| Formula | Space group | System | Method | Ionisation energy [eV] | lab value |
|---|---|---|---|---|---|
| TiO2 (titanium(IV) oxide) | Pnma | (001) surface, 18.1 Å thick film | B3LYP | 7.74 | TiO2 (P42/mnm): ionisation energy = 7.36 eV (single crystal, (001) face, photoelectron spectroscopy) |
| InAl2AsBi2 | Cm | (010) surface, 6.7 Å thick film | PBEsol | 4.48 | - |
| In2AlP3 | I-4m2 | (100) surface, 4.1 Å thick film | PW91 | 5.36 | - |
| Ca2PbO4 (dicalcium lead tetraoxide) | Pbam | (010) surface, 5.0 Å thick film | PBE+D3 | 4.76 | - |